Simulation summary

| formula | symmetry | case | method | remark | result | measured |
|---|---|---|---|---|---|---|
| ordered MoS0.25Se1.75 | No. 6 | -1% uniaxial strain along [100] | rVV10 | - | directional harmonic mean hole mass ⟨1/mh*⟩⁻¹ 0.993 m_e; strain energy per atom 1.022 meV/atom; axial stress under uniaxial loading (tensile positive) -1.568 GPa | - |
| LaInTe3 | No. 156 | - | PBE+D3(BJ) | - | ρ_calc 5.705 g/cm^3; avg. NN distance rNN 2.941 Å; cell length a 4.565 Å; cell parameter along the c axis 10.27 Å; average In-site bond length (4 nearest neighbors) 2.864 Å | LaInTe3 (hexagonal): density = 6.89 g/cm³ (X-ray density) |
| LuAlO3 | P63/mmc | - | PET-OMat-S (machine-learned potential) | without LO-TO splitting | top zone-centre optical mode 814 cm^-1 | - |
| MoReS3Se | No. 25 | - | rev-vdW-DF2 | - | electronic DOS in a window of about ±0.4 eV centered on the Fermi energy 0.439 states/eV per atom | - |
| ordered GaTe0.25Se0.25S0.5 | - | nanosheet, +4% biaxial strain in its plane | r2SCAN meta-GGA | doubtful | ionisation energy 6.2 eV | - |
| ordered InGa0.5Al0.5O3 | No. 187 | +2% biaxial strain in the (11-20) plane | rSCAN | - | calculated direct gap Eg,dir 2.562 eV | - |
| LuNbO4 | No. 13 | on the lattice of InNbO4 | DFT (PBEsol) | - | static k value 27 | unstrained LuNbO4 (C2/c): static permittivity = 17.4 (ceramic, microwave frequency (GHz)) |
| Sb2S3 | - | nanosheet | HSE06 hybrid DFT | - | E_vac − E_CBM 4.9 eV | - |
| ordered Sb1.5P1.5AsGa | No. 160 | - | r2SCAN meta-GGA | - | electronic DOS in a window of about ±0.2 eV centered on the Fermi energy 0.214 states/eV per atom | - |
| wurtzite AlN | P63mc | +1% uniaxial strain along [0001], other dimensions held | DFT (PBE) | - | mean electronic dielectric constant ε∞ 4.497 | unstrained AlN (P63mc): electronic permittivity = 4.6 |
| ZnO | P42/mnm | at 4.5 GPa | DFT-LDA | - | cell volume per atom 12 Å3/atom | ZnO (P63mc) at ambient pressure: volume = 11.90 Å³/atom (293 K, diffraction) |
| ordered AlAs0.25Sb0.75 | No. 160 | - | PET-OMat-S (machine-learned potential) | - | cell volume per atom 29 Å3/atom | - |
| LiAlZr2O6 | No. 123 | - | rigid-ion Morse (force field) | - | lowest zone-center optical phonon frequency (negative if imaginary) -280.2 cm^-1 | - |
| Zn2HfSnO6 | No. 146 | +2% biaxial strain in the (0001) plane | DFT (PBE) | - | calculated direct gap Eg,dir 2.257 eV | - |
| RuCuAg | I4mm | - | PET-OMAD-S (machine-learned potential) | - | bulk modulus 180 GPa | - |
| Li2TaNbO6 | R-3 | +3.6% biaxial strain in the (0001) plane, other dimensions held | PBE0@PBE | - | calculated Eg 5.2 eV | - |